Compound	Symmetry	System	Functional	Remark	Result	experiment
ordered W₀.₅Mo₀.₅Se₂	#59	two-dimensional (2D) nanosheet, 1 layer	revPBE	-	EA 3.56 eV	-
MgCdTe2	P3m1	Bi substituting for Te (next to 3 Cd and 1 Mg), 1 in 18	DFT-PBE	-	lattice constant a 4.634 Å; c-axis length 7.638 Å; avg. dopant–NN distance (4 neighbors) 2.892 Å; atomic volume change ΔΩ/Ω0 0.401 %	-
InAlO₃	#155	-	DFT-PBE	-	crystal density 5.784 g/cc; avg. NN distance rNN 1.991 Å; lattice constant a 5.238 Å; c-axis length 13.76 Å; average nearest-neighbor distance around Al (CN = 6) 1.972 Å	-
InGaScAlO6	R3	-	DFT-PBE	-	effective mass of electrons 0.34 mₑ	-
ZnGeSb₂	#115	-	vdW-DF-cx	doubtful: it includes the strain energy of another functional's geometry	enthalpy of formation 0.19 eV per atom	-
half-Heusler LuPtBi	F-43m	(110) surface, 6.9 Å film	DFT-PBE	-	density of states within about 0.2 eV of the Fermi energy 0.316 states/eV per atom	-
Mg2SnBr6	C2/m	sheet, 1 layer	TPSS	-	calculated energy gap 2.98 eV	-
GaPSe4	I-4	-	SCAN	doubtful: it includes the strain energy of another functional's geometry	enthalpy of formation -0.32 eV per atom	-
monoclinic AlNbO4	C2/m	-	DFT-PBE	-	calculated direct band gap 3.848 eV	-
cubic sodium selenoantimonate	#217	-	DFT-PBE	-	compression modulus 19 GPa	-
Mo2Se3Te	Pmc21	sheet, 2 layers	DFT-PBE	-	calculated direct band gap 0.983 eV	Mo2Se3Te (alloy, P63/mmc): optical gap = 1.42 eV (1 layer, photoluminescence peak)
4H-niobium diselenide	#187	two-dimensional (2D) nanosheet, 3 layers	DFT (r2SCAN)	-	E_vac − EF 5.73 eV	NbSe2 (P63/mmc): work function = 5.9 eV
ordered Ga₀.₆Al₀.₄As₀.₂Sb₀.₈	#44	neutral Ga-on-Al antisite defect (next to 2 As and 2 Sb), 50-atom cell	DFT (LDA)	-	calculated widest gap in the density of states around EF 0.351 eV; calculated HOMO-LUMO gap 0.351 eV	-
HfNbCN	#160	(112̄0)-oriented surface, 4.8 Å film	DFT-PBEsol	-	avg. NN distance rNN 2.151 Å; geometric slab thickness excluding atomic radii 3.231 Å; shortest interatomic contact 2.104 Å	-
ZrTi₅N₆	#12	-	PET-MAD-S 1.6 (machine-learned potential)	-	cell volume per atom 10.0 Å³ per atom	-
MgZn4S5	I-4	(100) surface, 4.3 Å film	PBEsol+D3	-	ionization potential (IP) 6.36 eV	-